{"compound": "Zr4Ge3Sn", "space_group": "P3m1", "system": "-1.2% biaxial strain in the (0001) plane", "method": "DFT-PBEsol", "lattice constant a [Å]": 3.526, "lattice constant c [Å]": 15.69, "density [g/cm³]": 6.898, "mean distance to the nearest neighbour [Å]": 2.696, "shortest distance from Zr to its first shell of neighbours [Å]": 2.739, "longest distance from Zr to its first shell of neighbours [Å]": 3.526}
{"compound": "Ge7Si", "space_group": "Amm2", "method": "DFT-r2SCAN", "lattice constant a [Å]": 3.992, "lattice constant b [Å]": 7.981, "lattice constant c [Å]": 11.29, "density [g/cm³]": 4.956, "mean distance to the nearest neighbour [Å]": 2.430}
{"compound": "trigonal HfWN₂", "space_group": "P3m1", "method": "DFT-r2SCAN", "lattice constant a [Å]": 3.155, "lattice constant c [Å]": 6.082, "density [g/cm³]": 12.36, "mean distance to the nearest neighbour [Å]": 2.003}
{"compound": "trigonal Sc₂GeSb₂Se₇", "space_group": "P3̄m1", "method": "rev-vdW-DF2", "lattice constant a [Å]": 3.955, "lattice constant c [Å]": 22.42, "density [g/cm³]": 5.244, "mean distance to the nearest neighbour [Å]": 2.761, "shortest distance from Sc to its first shell of neighbours [Å]": 2.626, "longest distance from Sc to its first shell of neighbours [Å]": 2.880}
{"compound": "4H-ZnS", "method": "DFT-PBEsol", "lattice constant a [Å]": 3.783, "lattice constant c [Å]": 12.38, "density [g/cm³]": 4.217, "mean distance to the nearest neighbour [Å]": 2.318, "shortest distance from Zn to its first shell of neighbours [Å]": 2.317, "longest distance from Zn to its first shell of neighbours [Å]": 2.322, "observed": "a = 3.814, c = 12.46 Å (4H); ZnS (phase not stated): density = 4.088 g/cm³ (single crystal, 300 K)"}
{"compound": "orthorhombic SnC", "space_group": "Imm2", "method": "rev-vdW-DF2", "lattice constant a [Å]": 2.866, "lattice constant b [Å]": 3.496, "lattice constant c [Å]": 21.39, "density [g/cm³]": 6.077, "mean distance to the nearest neighbour [Å]": 2.024, "shortest distance from Sn to another atom [Å]": 2.161}
{"compound": "GaAlSb2", "space_group": "Cm", "system": "+3.6% uniaxial strain along [100]", "method": "DFT-PBEsol", "lattice constant a [Å]": 14.92, "lattice constant b [Å]": 4.327, "lattice constant c [Å]": 14.92, "density [g/cm³]": 4.779, "mean distance to the nearest neighbour [Å]": 2.664, "shortest distance from Ga to its first shell of neighbours [Å]": 2.657}
{"compound": "trigonal ordered Zn₀.₅Cd₀.₅Te", "space_group": "P3m1", "system": "[112̄0] axis strained uniaxially by -0.75%", "method": "DFT-PBE", "lattice constant a [Å]": 4.512, "lattice constant c [Å]": 29.89, "density [g/cm³]": 5.487, "mean distance to the nearest neighbour [Å]": 2.747, "shortest distance from Zn to its first shell of neighbours [Å]": 2.679, "longest distance from Zn to its first shell of neighbours [Å]": 2.739}
{"compound": "β-TaNO", "system": "-4.5% (001) biaxial strain", "method": "DFT-PBE", "lattice constant a [Å]": 4.783, "lattice constant b [Å]": 4.838, "lattice constant c [Å]": 5.398, "density [g/cm³]": 11.31, "mean distance to the nearest neighbour [Å]": 1.976, "shortest distance from O to its first shell of neighbours [Å]": 1.955, "observed": "TaNO (baddeleyite (monoclinic), P21/c): a = 4.967, b = 5.035, c = 5.183 Å (300 K, powder XRD, on the paper's own axes)"}
{"compound": "rhombohedral RhCo₃Si₄", "space_group": "R3", "method": "DFT-PBE", "lattice constant a [Å]": 6.370, "lattice constant c [Å]": 7.861, "density [g/cm³]": 7.071, "mean distance to the nearest neighbour [Å]": 2.341, "shortest distance from Rh to its first shell of neighbours [Å]": 2.397, "longest distance from Rh to its first shell of neighbours [Å]": 2.791}
{"compound": "monoclinic Ti₃GeO₈", "space_group": "Pm", "method": "DFT-r2SCAN", "lattice constant a [Å]": 5.675, "lattice constant b [Å]": 3.728, "lattice constant c [Å]": 8.751, "density [g/cm³]": 3.088, "mean distance to the nearest neighbour [Å]": 1.821, "β of the conventional cell [°]": 91.02}
{"compound": "TiCoSi", "space_group": "P-62m", "method": "DFT-PBEsol", "lattice constant a [Å]": 5.955, "lattice constant c [Å]": 3.682, "density [g/cm³]": 5.943, "mean distance to the nearest neighbour [Å]": 2.390}
{"compound": "cubic Gd₂Hf₂O₇", "space_group": "Fd3̄m", "method": "PBE+U", "lattice constant a [Å]": 10.60, "observed": "a = 10.49 Å (pyrochlore, X-ray diffraction)"}
{"compound": "orthorhombic MoCr₂Si₆", "space_group": "C222", "system": "-0.5% (001) biaxial strain", "method": "DFT-PBE", "lattice constant a [Å]": 4.482, "lattice constant b [Å]": 7.716, "lattice constant c [Å]": 6.458, "density [g/cm³]": 5.479, "mean distance to the nearest neighbour [Å]": 2.482, "shortest distance from Mo to its first shell of neighbours [Å]": 2.555}
{"compound": "h-DyMnO₃", "method": "PBE+U", "lattice constant a [Å]": 6.222, "lattice constant c [Å]": 11.54, "observed": "a = 6.182, c = 11.45 Å (hexagonal)"}
{"compound": "rhombohedral HfVCSi", "space_group": "R3m", "system": "under an applied pressure of 5 GPa", "method": "DFT-PBEsol", "lattice constant a [Å]": 3.058, "lattice constant c [Å]": 19.29, "density [g/cm³]": 8.599, "mean distance to the nearest neighbour [Å]": 2.218, "shortest distance from Si to its first shell of neighbours [Å]": 2.578, "longest distance from Si to its first shell of neighbours [Å]": 3.058}
{"compound": "rhombohedral LiVSe₂", "space_group": "R3̄m", "system": "under an applied pressure of 2 GPa", "method": "DFT-PBEsol", "lattice constant a [Å]": 3.612, "lattice constant c [Å]": 18.43, "density [g/cm³]": 5.162, "mean distance to the nearest neighbour [Å]": 2.563, "shortest distance from Li to its first shell of neighbours [Å]": 2.648, "longest distance from Li to its first shell of neighbours [Å]": 2.648}
{"compound": "monoclinic Hf₂ZrSe₄Te₂", "space_group": "C2/m", "method": "PBE+D3(BJ)", "lattice constant a [Å]": 14.33, "lattice constant b [Å]": 3.770, "lattice constant c [Å]": 9.011, "density [g/cm³]": 7.238, "mean distance to the nearest neighbour [Å]": 2.708, "β of the conventional cell [°]": 106.1}
{"compound": "ScLaBiFeO6", "space_group": "R3", "system": "-0.75% uniaxial strain along [0001]", "method": "DFT-r2SCAN", "remark": "not the ground state", "lattice constant a [Å]": 5.690, "lattice constant c [Å]": 13.77, "density [g/cm³]": 7.027, "mean distance to the nearest neighbour [Å]": 2.085, "shortest distance from Sc to its first shell of neighbours [Å]": 2.079, "longest distance from Sc to its first shell of neighbours [Å]": 2.111}
{"compound": "ZrMoTeO8", "space_group": "P3m1", "method": "PBE+D3(BJ)", "lattice constant a [Å]": 5.856, "lattice constant c [Å]": 6.240, "density [g/cm³]": 3.967, "mean distance to the nearest neighbour [Å]": 1.819}
{"compound": "In4P2AsSb", "space_group": "P-4m2", "method": "DFT-PBEsol", "lattice constant a [Å]": 4.309, "lattice constant c [Å]": 12.18, "density [g/cm³]": 5.271, "mean distance to the nearest neighbour [Å]": 2.610, "shortest distance from As to its first shell of neighbours [Å]": 2.634, "longest distance from As to its first shell of neighbours [Å]": 2.634}
{"compound": "orthorhombic SrGa₂Se₄", "space_group": "Cccm", "system": "-1.2% (010) biaxial strain", "method": "DFT-r2SCAN", "lattice constant a [Å]": 6.218, "lattice constant b [Å]": 11.06, "lattice constant c [Å]": 10.91, "density [g/cm³]": 4.806, "mean distance to the nearest neighbour [Å]": 2.521, "shortest distance from Ga to its first shell of neighbours [Å]": 2.397}
{"compound": "monoclinic ordered Ga₁.₅Al₀.₅O₃", "space_group": "Cm", "method": "DFT-PBEsol", "lattice constant a [Å]": 12.20, "lattice constant b [Å]": 3.024, "lattice constant c [Å]": 5.767, "density [g/cm³]": 5.333, "mean distance to the nearest neighbour [Å]": 1.837, "β of the conventional cell [°]": 103.6}
{"compound": "monoclinic ordered TiTa₀.₅Nb₀.₅N₂", "space_group": "P2/m", "system": "under an applied pressure of 12 GPa", "method": "DFT-PBE", "lattice constant a [Å]": 5.231, "lattice constant b [Å]": 3.015, "lattice constant c [Å]": 5.277, "density [g/cm³]": 8.997, "mean distance to the nearest neighbour [Å]": 2.120, "shortest distance from Nb to its first shell of neighbours [Å]": 2.185}
{"compound": "ScMn2O4", "space_group": "Imma", "method": "PBE+U", "lattice constant a [Å]": 6.001, "lattice constant b [Å]": 6.238, "lattice constant c [Å]": 9.142}
{"compound": "monoclinic Ga₃Al₂InSb₆", "space_group": "Cm", "system": "[100] axis strained uniaxially by -0.8%", "method": "DFT-PBEsol", "lattice constant a [Å]": 6.167, "lattice constant b [Å]": 16.86, "lattice constant c [Å]": 6.175, "density [g/cm³]": 6.552, "mean distance to the nearest neighbour [Å]": 2.820, "shortest distance from In to its first shell of neighbours [Å]": 2.945}
{"compound": "L12 FeNi₃", "space_group": "Pm3̄m", "method": "DFT-PBEsol", "lattice constant a [Å]": 3.487, "density [g/cm³]": 9.086, "mean distance to the nearest neighbour [Å]": 2.465, "shortest distance from Ni to its first shell of neighbours [Å]": 2.465, "longest distance from Ni to its first shell of neighbours [Å]": 2.465, "observed": "a = 3.54 Å (L1_2)"}
{"compound": "tetragonal Sr₂CaTi₂O₇", "space_group": "I4mm", "method": "DFT-PBE", "lattice constant a [Å]": 3.921, "lattice constant c [Å]": 20.15, "density [g/cm³]": 4.535, "mean distance to the nearest neighbour [Å]": 2.096}
{"compound": "Ti12In2GaSn", "space_group": "P-6m2", "method": "DFT-PBEsol", "lattice constant a [Å]": 5.787, "lattice constant c [Å]": 9.383, "density [g/cm³]": 6.057, "mean distance to the nearest neighbour [Å]": 2.850}
{"compound": "cubic PbTiO3", "space_group": "Pm-3m", "system": "at 8 GPa", "method": "DFT-r2SCAN", "lattice constant a [Å]": 3.890, "density [g/cm³]": 8.551, "mean distance to the nearest neighbour [Å]": 2.106, "mean distance from the Pb site to its 12 nearest neighbours [Å]": 2.750, "observed": "PbTiO3 (P4mm) at ambient pressure: density = 7.72 g/cm³ (ceramic); PbTiO3 (cubic perovskite, Pm-3m) at ambient pressure: a = 3.96 Å"}
{"compound": "SiSn", "space_group": "Pmma", "system": "-3.6% biaxial strain in the (100) plane", "method": "DFT-PBEsol", "lattice constant a [Å]": 4.283, "lattice constant b [Å]": 4.092, "lattice constant c [Å]": 5.800, "density [g/cm³]": 4.795, "mean distance to the nearest neighbour [Å]": 2.478, "shortest distance from Si to its first shell of neighbours [Å]": 2.419}
{"compound": "orthorhombic ordered LiAgSnSb₁.₅As₀.₅", "space_group": "Fmm2", "method": "DFT-PBE", "lattice constant a [Å]": 9.257, "lattice constant b [Å]": 9.419, "lattice constant c [Å]": 12.48, "density [g/cm³]": 5.537, "mean distance to the nearest neighbour [Å]": 2.719}